wurtzite MgTe (P63mc)
functional: DFT (PBE)
volume per atom: 34 A^3/atom
measured: volume = 32.42 Å³/atom (diffraction)

orthorhombic LaSbO<sub>4</sub> (lanthanum orthoantimonate) (Pbcn), (001)-oriented surface, film thickness 7.7 Å
functional: DFT (PBEsol)
mean nearest-neighbor separation: 2.009 Å
geometric slab thickness excluding atomic radii: 7.026 Å
shortest interatomic distance: 1.912 Å

tetragonal zirconium(IV) oxide, (100)-oriented surface, film thickness 9.0 Å
functional: HSE06 hybrid DFT
calculated minimum direct band gap: 4.597 eV
measured: ZrO2 (tetragonal, P42/nmc): smallest direct gap = 5.87 eV (film, nanostructure, 5 nm layers in Al2O3 nanolaminate, Al2O3 absorption subtracted, optical transmission and reflection)

cubic CsRbSnCl<sub>6</sub> (F-43m)
functional: MACE-MPA-0 (machine-learned potential)
enthalpy of formation: -1.6 eV/atom

tetragonal Sc<sub>3</sub>InN<sub>4</sub> (I4/mmm), neutral Sc-on-In antisite, 32-atom host supercell, chemical potentials taken from the elemental phases
functional: r2SCAN meta-GGA
formation enthalpy: -4.8 eV

tetragonal AgNiIn (I4mm), (100)-oriented surface, film thickness 7.9 Å
functional: DFT (PBEsol)
mean nearest-neighbor separation: 2.590 Å
geometric slab thickness excluding atomic radii: 6.586 Å
shortest interatomic distance: 2.525 Å

SrPtAs (P63/mmc)
functional: DFT (PBE)
enthalpy of formation: -1.0 eV/atom

trigonal Ti<sub>2</sub>VCN<sub>2</sub> (P-3m1), (10-10)-oriented surface, film thickness 10.4 Å
functional: vdW-DF-cx
remark: doubtful
density of states within about 0.2 eV of the Fermi energy: 0.488 states/eV per atom

cubic Co<sub>3</sub>Fe (Pm-3m), (111)-oriented surface, film thickness 8.0 Å
functional: DFT (PBEsol)
work function Φ: 5.2 eV

trigonal Cu<sub>2</sub>Al<sub>3</sub> (P-3m1)
functional: DFT-LDA
enthalpy of formation: -0.2 eV/atom

rhombohedral MnCo<sub>7</sub> (R-3m)
functional: DFT (PBEsol)
unit-cell parameter a: 3.935 Å
cell parameter along the c axis: 19.30 Å

antifluorite Be2B (Fm-3m), Al substituting for Be, 1 in 32
functional: DFT (PBE)
substitution energy: 0.0 eV